Formula  Symmetry  System  Theory  Remark  Result  expt.
anti-ReO3 Cu3N  -  -  DFT (LDA)  -  bulk modulus 143 GPa  bulk modulus = 114 GPa (powder, synchrotron X-ray diffraction in a diamond anvil cell)
Sc2AlSe  R3m  -  PET-MAD-S 1.6 (machine-learned potential)  without LO-TO splitting  highest-frequency Γ mode without LO–TO splitting 315 cm-1  -
PtCuO2  P2/m  on the lattice of PtAgO2  DFT-HSE06  -  theoretical band-gap energy 1.11 eV  -
HfS2I2  P-1  -  PET-MAD-S 1.6+D3(BJ) (machine-learned potential)  without LO-TO splitting  highest-frequency Γ mode without LO–TO splitting 533 cm-1  -
tetragonal Al1 Li1 Pd1 Sc1  No. 119  -  DFT-PBEsol  -  theoretical band-gap energy 0.00 eV  -
rhombohedral Fe1 Ti2 V3  No. 166  -  SevenNet-0 (machine-learned potential)  -  formation energy from the elements -0.16 eV/atom  -
Sn4Si9C  Cm  +0.8% uniaxial strain along [001]  DFT-HSE06  -  mean atomic volume 21.7 Å³ per atom  -
2H-WS2  P63/mmc  +3.6% shear strain between [11-20] and [1-100]  r2SCAN+rVV10  doubtful  electron effective mass 0.54 mₑ  -
tetragonal Fe1 Si2 Ti2  No. 127  -  SevenNet-0 (machine-learned potential)  -  bulk modulus 145 GPa  -
monoclinic C26H20N2O4Se4  No. 15  -  optB88-vdW  -  theoretical Eg^dir 1.128 eV  -
Sn8Ge7Si  P3m1  +1% biaxial strain in the (11-20) plane  PET-OMat-S (machine-learned potential)  -  mean atomic volume 30.3 Å³ per atom  -
Cd2HgS3  I4/mmm  -  vdW-DF-C09  -  DOS near EF (about ±0.2 eV) 0.243 states/eV per atom  -